| compound | space group | system | method | remark | result | measured |
|---|---|---|---|---|---|---|
| HfSSe | P3m1 | - | DFT (r2SCAN) | - | reciprocal of the direction-averaged inverse hole effective mass 0.332 m0 | - |
| Li₂AuCd | Fm3̄m, no. 225 | neutral cadmium antisite on the gold site, 32-atom cell | DFT (PBEsol) | - | electronic density of states near the Fermi level (within about 0.4 eV) 0.287 states/eV per atom | - |
| PtNiSi₂(100) surface | Pmn2₁, no. 31 | 3.5 Å film | DFT (PBE) | - | electronic density of states near the Fermi level (within about 0.2 eV) 0.605 states/eV per atom | - |
| orthorhombic tungsten diphosphide(010) surface | - | 16.7 Å film | revPBE | doubtful: it includes the strain energy of another functional's geometry | E_surf 1.30 J m⁻² | - |
| CaMgGe2Si2 | R3m | - | PET-OMat-S (machine-learned potential) | - | ΔH_f -0.18 eV per atom | - |
| Mn2As | P4/nmm | - | WC | - | electronic density of states near the Fermi level (within about 0.2 eV) 0.524 states/eV per atom; spin polarization near the Fermi level -42.99 %; largest atomic spin magnetic moment 3.036 μB | ordered moment 3.5 μB (tetragonal, for Mn, 290 K, Mn II site) |
| Fe5Co2MnPtNi | Pm | - | DFT (PBEsol) | doubtful | electronic density of states near the Fermi level (within about 0.4 eV) 1.073 states/eV per atom; spin polarization near the Fermi level -23.82 % | - |
| Ge₂CO₂ | I4̄m2, no. 119 | neutral germanium-site vacancy, 25-atom cell | PBE+D3(BJ) | - | average nearest-neighbor outward relaxation at the defect site -0.034 angstrom; maximum host-atom displacement 0.736 angstrom | - |
| ruthenium diboride | Pmmn, no. 59 | cobalt at the ruthenium position, 1 in 16 | DFT (PBEsol) | - | electronic density of states near the Fermi level (within about 0.4 eV) 0.268 states/eV per atom | - |
| SnZnSi₂O₆(001) surface | C2/c, no. 15 | 10.2 Å film | PET-OMAD-S (machine-learned potential) | - | E_surf 0.60 J m⁻² | - |
| ordered Mg₀.₄Zn₀.₂Cd₀.₄O | Cm, no. 8 | - | MACE-MPA-0 (machine-learned potential) | - | cell volume per atom 14.0 A^3/atom | - |
| Cd₃SSeTe(010) surface | Cm, no. 8 | 8.7 Å film | PBE+D3 | - | CBM depth below vacuum 4.09 eV | - |
| chalcopyrite silver aluminium selenide(110) surface | I4̄2d, no. 122 | 8.4 Å film | DFT (LDA) | - | E_vac − E_VBM 5.82 eV | - |
| NaHg₂ | P6/mmm, no. 191 | - | DFT (PBE) | - | cell volume per atom 25.8 A^3/atom | volume 23.58 Å³/atom (diffraction) |
| LuScTaNbO₈ | P2, no. 3 | - | DFT (r2SCAN) | doubtful: it includes the strain energy of another functional's geometry | alloy formation enthalpy from the P2 parent compounds Lu₂TaNbO₈ and Sc₂TaNbO₈ 13.40 meV atom⁻¹ | - |
| CsKNO₈Br | F222, no. 22 | - | vdW-DF | doubtful: the average over energy may be far from the value at the Fermi level itself, and can even change the other way | electronic density of states near the Fermi level (within about 0.4 eV) 0.631 states/eV per atom | - |